Computed values

| formula | symmetry | system | lab value | functional | remark | result |
|---|---|---|---|---|---|---|
| Pb4CGe3 | P-4m2 | - | - | HSEsol+SOC | - | calculated bandgap 0.00 eV |
| Hg7S5SeTe | R3m | - | - | HSE | doubtful: it includes the strain energy of another functional's geometry | formation enthalpy -0.02 eV atom⁻¹ |
| Cd2GeSiAs2P2 | C2 | - | - | r²SCAN | - | effective mass of electrons 0.10 m₀ |
| ordered Al0.25In0.75S2 | Cm | - | - | LDA | doubtful: it includes the strain energy of another functional's geometry | formation enthalpy -0.65 eV atom⁻¹ |
| ordered Ga0.5Al0.5N | P4/mmm | at 12 GPa | - | HSE | without LO-TO splitting | highest-frequency Γ mode without LO–TO splitting 720 1/cm |
| YPdHgGe2 | I-4m2 | - | - | HSE | - | formation enthalpy -0.57 eV atom⁻¹ |
| Sc3Ru2Tl | P4/mmm | - | - | r²SCAN | - | lowest optical-branch frequency at the BZ center (negative for an imaginary mode) 65.47 1/cm |
| InGaAl2N4 | C2/m | at 2.5 GPa | - | evGW@r²SCAN | - | calculated direct band gap 3.814 eV |
| KGaSe2 | I4/mcm | on the lattice of KGaPo2 | - | HSE | - | calculated direct band gap 2.220 eV |
| La2GaTe | R-3m | - | - | GGA-PBEsol | - | density of states within about 0.2 eV of the Fermi energy 0.679 states/eV per atom; mean carrier speed at the Fermi energy 3.377 10⁵ m/s; G_VRH 21.67 GPa; Hill Young's modulus E_H 57.47 GPa; elastic stiffness constant C11 81.52 GPa; elastic stiffness constant C12 30.83 GPa |
| Ba8Si3GeO16 | Pm | - | - | SevenNet-0 (machine-learned potential) | - | maximum phonon frequency at Γ (simulation cell) 870.8 1/cm; formation energy referenced to the Pnma phases of Ba2SiO4 and Ba2GeO4 1.999 meV/atom |
| K2CaTiS4 | P2/m | - | - | PET-OMat-S (machine-learned potential) | without LO-TO splitting | highest-frequency Γ mode without LO–TO splitting 300 1/cm |
| In5GaAl2O12 | P1 | - | - | GGA-PBEsol | - | effective mass of electrons 0.22 m₀ |
| RuZr | R-3m | - | - | SCAN+rVV10 | - | density of states within about 0.4 eV of the Fermi energy 0.295 states/eV per atom |
| MgZrIrIn | F-43m | +1.5% uniaxial strain along [110] | - | TM | - | calculated bandgap 0.73 eV |
| CsKBr2 | Fm-3m | on the lattice of RbKBr2 | - | GGA-PBEsol | without LO-TO splitting | highest-frequency Γ mode without LO–TO splitting 94 1/cm |
| CsInTe2 | I-4m2 | - | - | SG4 | - | effective mass of electrons 0.14 m₀ |
| L12 TiIr3 | Pm-3m | +1% biaxial strain in the (111) plane | unstrained TiIr3 (Pm-3m): volume = 14.21 Å³/atom (diffraction) | r²SCAN | - | average volume per atom 14.5 Å³ per atom |
| Cd2Mg2STe3 | P3m1 | - | - | revM11 | - | calculated direct band gap 6.093 eV |
| Sr6Bi3I2Br | C2/m | - | - | HISS | - | average volume per atom 40.3 Å³ per atom |
| Ag6BiSb | Pmm2 | - | - | r²SCAN | - | formation enthalpy 0.07 eV atom⁻¹ |
| Zr3Ti3Ga2P | P-62m | - | - | r²SCAN+SOC | - | average volume per atom 17.8 Å³ per atom |
| HfThCl8 | I-4m2 | +1.5% biaxial strain in the (110) plane, other dimensions held | - | GGA-PBEsol | - | total (electronic + ionic) dielectric constant 13.6 |
| SnSe | P3m1 | - | - | LDA | - | density of states within about 0.2 eV of the Fermi energy 0.076 states/eV per atom |
| Al6P5As | P-4m2 | - | - | PET-OMAD-S (machine-learned potential) | - | elastic stiffness constant C44 54.04 GPa; polycrystalline Poisson's ratio ν (Hill average) 0.279; empirically estimated Vickers hardness 6.256 GPa; polycrystalline longitudinal sound velocity 7.215 km/s; transverse acoustic velocity v_T in polycrystalline form 3.992 km/s; Debye characteristic temperature from elastic data 481.1 K |
| MgCd3S4 | I-42m | - | - | HSE | - | average volume per atom 24.7 Å³ per atom |
| In2Al2P3As | P-4m2 | - | - | LDA | without LO-TO splitting | highest-frequency Γ mode without LO–TO splitting 421 1/cm |
| MgTi2Pt3 | P4/mmm | - | - | r²SCAN+D3(BJ) | - | average volume per atom 15.1 Å³ per atom |
| Cd3SnS3Te | R3m | - | - | HSE | - | density ρ 4.937 g/cc; mean NN distance 2.625 Å; lattice parameter a 8.968 Å; lattice constant c 9.846 Å; avg. NN distance at the Sn site (4 neighbors) 2.822 Å |
| ScInAl2N4 | P-4m2 | +2.4% biaxial strain in the (100) plane, other dimensions held | - | PET-MAD-S 1.6 (machine-learned potential) | - | strain-induced change in total energy 18.05 meV/atom; half-trace of the in-plane stress tensor (compression negative) 9.117 GPa |
| ScAsO4 | Cmmm | - | - | GGA-PBEsol | - | transverse acoustic velocity v_T in polycrystalline form 4.702 km/s; Debye characteristic temperature from elastic data 710.0 K |
| Ir3Si | I4/mcm | - | - | PET-OMAD-S (machine-learned potential) | - | B_0 305 GPa |